DFT results

| compound | symmetry | functional | result | experiment |
|---|---|---|---|---|
| Sn₂Ta₂O₇ | Fd3̄m, cubic | PBE | theoretical least direct gap 1.66 eV | - |
| c-BN | - | revPBE+D3 | theoretical least direct gap 8.93 eV | BN (hexagonal layered, P63/mmc): smallest direct gap 6.36 eV (film, 300 K, photocurrent excitation spectroscopy) |
| tremolite (Ca₂Mg₅Si₈O₂₂(OH)₂) | - | HSE06+D3 | theoretical least direct gap 7.02 eV | - |
| fluorite-type AuGa₂ | - | revPBE+D3 | lattice constant a 6.081 Å | a = 6.095 Å (cubic) |